Calculated properties

Calculations on Bi2AsS2 (C2/m) with r2SCAN+SOC yield a r2SCAN-calculated gap including spin-orbit effects of 0.05 eV.
Calculations on C₅H₆N₃Br (P1̄) with r2SCAN+SOC yield a r2SCAN-calculated gap including spin-orbit effects of 2.89 eV.
With r2SCAN+SOC, we obtain for Br₆PdSe₂ (P1̄) a r2SCAN-calculated gap including spin-orbit effects of 1.38 eV.
With r2SCAN+SOC, we obtain for PbYCuSe3 (Cmcm) a r2SCAN-calculated gap including spin-orbit effects of 1.11 eV.
With r2SCAN+SOC, we obtain for Rb2LiLaBr6 (P21/c) a r2SCAN-calculated gap including spin-orbit effects of 4.40 eV.
With r2SCAN+SOC, we obtain for Cs4P2Se9 (C2/c) a r2SCAN-calculated gap including spin-orbit effects of 1.82 eV.
Calculations on BaBiO₆SbSr (P1̄) with r2SCAN+SOC yield a r2SCAN-calculated gap including spin-orbit effects of 2.03 eV.
With r2SCAN+SOC, we obtain for Cl₆GaTlZr (P3̄1c) a r2SCAN-calculated gap including spin-orbit effects of 2.72 eV.
Calculations on NbO₅RbTi (Pnma) with r2SCAN+SOC yield a r2SCAN-calculated gap including spin-orbit effects of 3.29 eV.
Calculations on CsRb2Hg2Br7 (I4/mmm) with r2SCAN+SOC yield a r2SCAN-calculated gap including spin-orbit effects of 0.27 eV.
Calculations on GaInN₂ (I4̄2d) with r2SCAN+SOC yield a r2SCAN-calculated gap including spin-orbit effects of 0.78 eV. Experimentally, In0.5Ga0.5N (alloy, wurtzite, P63mc) has a band gap of 1.75 eV (film, 295 K, optical absorption).
Calculations on Ca₅CrN₅ (C2/m) with r2SCAN+SOC yield a r2SCAN-calculated gap including spin-orbit effects of 0.32 eV.